{"formula": "tetragonal Sc₄AlN₄", "sg": "I4/m, no. 87", "xc": "r²SCAN", "energy of formation [eV per atom]": -1.7}
{"formula": "hexagonal lithium calcium phosphate (LiCaPO₄)", "sg": "P6₃, no. 173", "xc": "r²SCAN", "energy of formation [eV per atom]": -2.9}
{"formula": "LiMgIrSn", "sg": "F-43m", "xc": "r²SCAN+rVV10", "energy of formation [eV per atom]": -0.5}
{"formula": "tetragonal Sm₅Ir₂O₁₂", "sg": "I4₁/a, no. 88", "xc": "r²SCAN", "energy of formation [eV per atom]": -2.8}
{"formula": "BiTe", "sg": "P-3m1", "xc": "r²SCAN+rVV10", "energy of formation [eV per atom]": -0.2, "lab value": "formation enthalpy -34 kJ/mol (298 K, EMF of concentration cells)"}
{"formula": "monoclinic Ac₂Ge₂O₇", "sg": "P2₁/c, no. 14", "xc": "r²SCAN", "energy of formation [eV per atom]": -2.8}
{"formula": "rhombohedral SrCaSbBr", "sg": "R3m, no. 160", "xc": "rev-vdW-DF2", "energy of formation [eV per atom]": -1.5}
{"formula": "triclinic Cu₂Zn₃(AsO₄)₃", "sg": "P1̄, no. 2", "xc": "r²SCAN+U", "energy of formation [eV per atom]": -1.4}